Computed values

| crystal | space group | lab value | functional | remark | result |
|---|---|---|---|---|---|
| Al<sub>4</sub>InLiS<sub>8</sub> | #216 | - | r2SCAN | - | volume per atom 18.8 A^3/atom |
| (10-14) Y<sub>2</sub>CSe surface | #166 | - | r2SCAN | - | molecular H<sub>2</sub> adsorption energy (DFT, r2SCAN) -0.14 eV |
| Ti<sub>3</sub>CBi | #221 | - | r2SCAN+rVV10 | the magnetic order is undecided | maximum atomic magnetic moment μ<sub>max</sub> 0.50 μB; magnetization 0.36 T; absolute DOS spin polarization at E<sub>F</sub> 35 %; energy change from FM to the most stable non-FM ordering 2 meV per magnetic atom |
| InNaS<sub>2</sub> | #166 | volume = 20.76 Å³/atom (diffraction) | r2SCAN+rVV10 | - | volume per atom 20.6 A^3/atom |